Simulation summary

Q: What does PET-OMat-S (machine-learned potential) give for strontium zinc oxide (SrZnO2) (space group P4/mmm, No. 123)?
A: The compression modulus is 97 GPa.

Task: estimate the DFT-HSE06 result for Ga3AlBN5 (space group R3m).
Answer: ΔHf -0.64 eV atom⁻¹

Q: What does rev-vdW-DF2 give for InBiSb2S3Te3 (space group Cm, No. 8) (Cm atomic arrangement with 100% mixed pairs)?
A: The median energy of optical transitions is 1.933 eV and the energy relative to the ordered Pm structure is -5.491 meV atom⁻¹.

Task: estimate the LDA (VWN) result for cubic CaVO3 (space group Pm-3m).
Answer: magnetic moment 0.04 μB/atom

Q: What does DFT (LDA) give for lead manganese tungstate (Pb2MnWO6) (space group C2/m, No. 12) (FM configuration)?
A: The calculated band gap is 0.00 eV.

Q: What does rev-vdW-DF2 give for ZrMoS2Te2 (space group P-6m2, No. 187)?
A: The mean atomic volume is 22.3 A^3/atom.

Q: What does sX-LDA give for AlSbSiS (space group P3m1) (on the lattice of AlAsSiS)?
A: The calculated band gap is 0.00 eV.

Task: estimate the DFT-HSE06 result for MnIn2S2Se2 (space group C2) (spins 120° spiral).
Answer: magnetic moment 0.00 μB/atom

Q: What does DFT-r2SCAN give for Ga2AlB2N5 (space group R3m, No. 160) (at 6 GPa)?
A: The mean atomic volume is 8.8 A^3/atom.

Q: What does TASK give for Sr4Zr3O10 (space group I4/mmm, No. 139) ([110] axis strained uniaxially by +1%)?
A: The calculated Eg (direct) is 4.642 eV.

Q: What does DFT-PBEsol give for TiMo5Ge2 (space group P-4m2, No. 115) (at 4 GPa)?
A: The electronic density of states near the Fermi level (within about 0.2 eV) is 0.454 states/eV per atom.

Task: estimate the r2SCAN+rVV10 result for Zr2WTiTe8 (space group C2/m, No. 12).
Answer: mean atomic volume 28.3 A^3/atom

Experimentally, TiFeO3 (R-3) has a volume of 10.53 Å³/atom (diffraction).
Q: What does DFT (LDA) give for LiNbO3-type TiFeO3?
A: The mean atomic volume is 9.8 A^3/atom.

Q: What does DFT-r2SCAN give for Na2ScBiSe2S2 (space group P2/m, No. 10) (+1.5% (001) biaxial strain)?
A: The hole effective mass (harmonic mean over directions) is 0.439 m_e, the median energy of optical transitions is 4.516 eV, the ΔE vs. the undeformed cell is 3.561 meV atom⁻¹ and the half-trace of the in-plane stress tensor (compression negative) is 1.592 GPa.

Q: What does DFT-HSE06 give for RuF2I2 (space group Cmmm, No. 65)?
A: The magnetic moment is 0.00 μB/atom.

Q: What does r2SCAN+rVV10 give for Al2Te5 (space group C2/c, No. 15)?
A: The mean atomic volume is 32.8 A^3/atom.

Task: estimate the DFT (LDA) result for Bi2CN2O2 (space group P-3m1, No. 164).
Answer: mean atomic volume 15.0 A^3/atom

Q: What does DFT-r2SCAN give for Y4O3 (space group I4/mmm, No. 139)?
A: The calculated band gap is 0.00 eV.

Task: estimate the DFT (LDA) result for Nb2Ti2BiSb (space group I4mm) (remark: doubtful: it includes the strain energy of another functional's geometry).
Answer: ΔHf -0.09 eV atom⁻¹

Task: estimate the DFT-HSE06 result for Ca2MgRh2 (space group Immm, No. 71).
Answer: ΘD (elastic) 296.2 K

Q: What does MACE-MPA-0 (machine-learned potential) give for Hf3Ta5N8 (space group Amm2) (remark: without LO-TO splitting)?
A: The top zone-centre optical mode is 634 1/cm.

Q: What does DFT-PBEsol give for W2Pt4Ni3 (space group C2/m, No. 12) ([100] axis strained uniaxially by -2.4%)?
A: The mean atomic volume is 13.4 A^3/atom.

Q: What does PBEsol+DMFT give for C6H16I2N2Pd (space group C2/c, No. 15) (at 4 GPa)?
A: The highest long-lived on-site d-electron moment in the paramagnetic (PM) phase is 0.000 μB and the instantaneous d-shell moment (maximum over sites) is 0.802 μB.

Task: estimate the DFT-PBEsol result for Zn4SeSTe2 (space group Fmm2, No. 42).
Answer: mean atomic volume 24.2 A^3/atom

Task: estimate the PET-OMat-S (machine-learned potential) result for K2GeBr3Cl2I (space group Cm, No. 8).
Answer: ΔHf -1.25 eV atom⁻¹

Task: estimate the PBEsol+DMFT result for Mn4Fe3Ni (space group Fmmm, No. 69).
Answer: highest long-lived on-site d-electron moment in the paramagnetic (PM) phase 1.859 μB and instantaneous d-shell moment (maximum over sites) 2.640 μB

Task: estimate the DFT-r2SCAN result for BaSBr (space group C2/m).
Answer: conduction-band effective mass 0.70 m_e

Q: What does DFT (LDA) give for Ag2Cr3NbS8 (space group R-3m, No. 166) (FM configuration)?
A: The calculated band gap is 0.00 eV.

As measured, Ag2Cu2O3 (I41/amd) at ambient pressure has a = 5.886, c = 10.687 Å (diffraction).
Q: What does DFT-r2SCAN give for Ag2Cu2O3 (space group I41/amd, No. 141) (at 6 GPa)?
A: The a-axis length is 5.756 Å, the lattice parameter c is 10.70 Å, the D_calc is 7.321 g/cm³, the average nearest-neighbor distance ⟨dNN⟩ is 1.943 Å, the shortest O–neighbor distance in the first coordination shell is 1.884 Å and the distance from oxygen to the furthest atom in its first coordination sphere is 2.049 Å.

Q: What does DFT-PBEsol give for TlCuSe (space group P63/mmc, No. 194) (same cell size and shape as KCuSe)?
A: The R(589 nm) is 46.56 %, the 589 nm refractive index is 4.634, the k (589 nm) is 1.716, the 193 nm refractive index is 1.291 and the k (193 nm) is 1.938.

Q: What does DFT-PBEsol give for HgPbSSe (space group P2/m) (remark: doubtful: the cell's symmetry or starting geometry may have kept it from a lower structure)?
A: The mean atomic volume is 33.7 A^3/atom.

Q: What does DFT-PBEsol give for Mn2AgAl3 (space group P4/mmm) (-3% uniaxial strain along [001])?
A: The magnetic moment is 0.65 μB/atom.